DFT results

CsNO3 (space group R3m)
functional: r2SCAN+rVV10
net magnetic moment μ: 0.00 μB per atom

CoBO3 (space group R-3c)
functional: r2SCAN+U
net magnetic moment μ: 0.00 μB per atom

pyrochlore Y2Mn2O7
functional: HSE06
net magnetic moment μ: 0.55 μB per atom
experimental value: saturation moment per atom 0.4818 μB (powder, 5 K, magnetization versus field)

MnCo10Ga9 (space group I4/m)
functional: r2SCAN
remark: the magnetic order is undecided
net magnetic moment μ: 0.33 μB per atom

La13Ir3O24 (space group R-3)
functional: HSE06
net magnetic moment μ: 0.00 μB per atom

NaSc2Ti4Nb4N11 (space group P63mc)
functional: r2SCAN
net magnetic moment μ: 0.00 μB per atom

rock-salt CsBr (space group Fm-3m)
functional: r2SCAN+rVV10
net magnetic moment μ: 0.00 μB per atom

Al3AsP2 (space group Cmc21)
functional: r2SCAN+rVV10
net magnetic moment μ: 0.00 μB per atom

chalcopyrite CaGeN2
functional: PBEsol
net magnetic moment μ: 0.00 μB per atom

Bi2S3 (space group R-3m)
functional: r2SCAN+rVV10
net magnetic moment μ: 0.00 μB per atom

La7Al4Ge6 (space group Cmmm)
functional: r2SCAN
net magnetic moment μ: 0.00 μB per atom

PdPtGa2Al (space group P3m1)
functional: r2SCAN
net magnetic moment μ: 0.00 μB per atom

Ag8AsP7N16 (space group P-4)
functional: r2SCANh
net magnetic moment μ: 0.00 μB per atom

MoO3 (space group P-421c)
functional: r2SCAN+U
net magnetic moment μ: 0.00 μB per atom

Ni5OF8 (space group P-1)
functional: r2SCANh
net magnetic moment μ: 0.00 μB per atom

AcThRh2 (space group Pmmn)
functional: r2SCAN
net magnetic moment μ: 0.00 μB per atom

Tl11Sr12AuBr24Cl12 (space group Imm2)
functional: r2SCAN+rVV10
net magnetic moment μ: 0.00 μB per atom

CaZnF4 (space group I41/a)
functional: r2SCAN
net magnetic moment μ: 0.00 μB per atom

Ta5Si4 (space group P21/c)
functional: r2SCAN
net magnetic moment μ: 0.00 μB per atom

Hf(CO3)2 (space group P21/c)
functional: r2SCAN
net magnetic moment μ: 0.00 μB per atom

Ti2PTe2 (space group P63/mmc)
functional: r2SCAN+rVV10
net magnetic moment μ: 0.00 μB per atom

Rb6K12Tm6RhV11O48 (space group P31m)
functional: r2SCAN
remark: 4f moments left out
net magnetic moment μ: 0.00 μB per atom

La3Ga3Al2O12 (space group Ia-3d)
functional: r2SCAN
net magnetic moment μ: 0.00 μB per atom

Sc6Ge7Br14Cl18 (space group P3)
functional: r2SCAN+rVV10
net magnetic moment μ: 0.00 μB per atom

TiVO4(OH) (space group Pnma)
functional: r2SCAN+U+rVV10
net magnetic moment μ: 0.00 μB per atom

NaLi2Ga2O3(BO3) (space group Cmc21)
functional: r2SCAN+rVV10
net magnetic moment μ: 0.00 μB per atom

Zr2Co2Ga3Al7 (space group Pma2)
functional: r2SCAN
net magnetic moment μ: 0.00 μB per atom

MnP-type ZrTe
functional: r2SCAN+rVV10
net magnetic moment μ: 0.00 μB per atom

Ta8Au3C4 (space group P-3m1)
functional: r2SCAN
net magnetic moment μ: 0.00 μB per atom

YThN2 (space group R-3m)
functional: r2SCAN+rVV10
net magnetic moment μ: 0.00 μB per atom

Ca3WO6 (space group R-3)
functional: r2SCAN
net magnetic moment μ: 0.00 μB per atom

B9C2N9 (space group P-6m2)
functional: r2SCAN+rVV10
net magnetic moment μ: 0.00 μB per atom